First-principles data

Ba$_2$GdInSe$_5$ (Cmc2$_1$) by optB88-vdW -> spin magnetic moment of Gd 6.88 μ_B
cubic Laves phase GdPt$_2$ by optB88-vdW -> spin magnetic moment of Gd 6.92 μ_B
gadolinium iron borate (R32) by DFT (r2SCAN) -> spin magnetic moment of Gd 6.90 μ_B, spin magnetic moment of Fe 3.95 μ_B
K3GdF6 (P21/c) by optB88-vdW -> spin magnetic moment of Gd 6.79 μ_B
C15 GdRh$_2$ by revPBE -> spin magnetic moment of Gd 7.00 μ_B
Ba$_2$GdInTe$_5$ (Cmc2$_1$) by r2SCAN+D4 -> spin magnetic moment of Gd 7.02 μ_B
rock salt gadolinium nitride by AM05 -> spin magnetic moment of Gd 6.85 μ_B; vs expt.: GdN (Fm-3m): ordered moment 7 μB (film, 79.4 nm, for Gd, SQUID saturation magnetisation)
GdAgGe (P-62m) by revPBE -> spin magnetic moment of Gd 6.98 μ_B
GdNi (Cmcm) by r2SCANh -> spin magnetic moment of Gd 7.21 μ_B, spin magnetic moment of Ni 0.24 μ_B; vs expt.: ordered moment 0.12 μB (for Ni, roughly, spin and orbital parts together, opposite to the Gd moments, at 25 K, by x-ray magnetic circular dichroism, on a polycrystal)
scheelite lithium gadolinium fluoride by DFT (r2SCAN) -> spin magnetic moment of Gd 6.88 μ_B
rock salt gadolinium arsenide by RPBE -> spin magnetic moment of Gd 6.95 μ_B
GdRu$_2$ (P6$_3$/mmc) by AM05 -> spin magnetic moment of Gd 6.96 μ_B, spin magnetic moment of Ru 0.12 μ_B
GdRh (Pm-3m) by RPBE -> spin magnetic moment of Gd 6.97 μ_B, spin magnetic moment of Rh 0.10 μ_B
GdAg2 (I4/mmm) by hybrid DFT (HSE06) -> spin magnetic moment of Gd 7.14 μ_B
CsGdZnTe$_3$ (Cmcm) by PBE+D3 -> spin magnetic moment of Gd 6.90 μ_B
hcp gadolinium by vdW-DF-cx -> spin magnetic moment of Gd 7.22 μ_B; vs expt.: ordered moment 6.44 μB (single crystal, for Gd, local 4f moment by spin density integration, below saturation at unstated measurement temperature, excludes conduction electron polarization, polarized neutron diffraction)